First-principles data

WC predicts that TaW5 [Cmmm] (-3.6% uniaxial strain along [001]) has a computed electronic band gap of 0.00 eV.
HSE06 gives Nb2Se5 [Fdd2] a computed electronic band gap of 0.00 eV.
HISS gives Zr4CN [I-4m2] (on the lattice of Ti4CN) a computed electronic band gap of 0.00 eV.
HSE06 gives AuSc3Si2Y3 [P-62m] a computed electronic band gap of 0.00 eV.
HSEsol gives Ca2CuO3 (dicalcium cuprate) [Immm] a computed electronic band gap of 0.00 eV. Experimentally, it has a band gap of 1.7 eV (electron spectroscopy).
LC-ωPBE+SOC gives Cd3S2SnTe2 [P3m1] (at 6 GPa) a computed electronic band gap of 4.23 eV.
PBEsol predicts that Fe3Mn5N2 [I4/mmm] (remark: doubtful) has a computed electronic band gap of 0.00 eV.
r²SCAN+D3(BJ) gives Ti2VSi2Ge [Cmmm] a computed electronic band gap of 0.00 eV.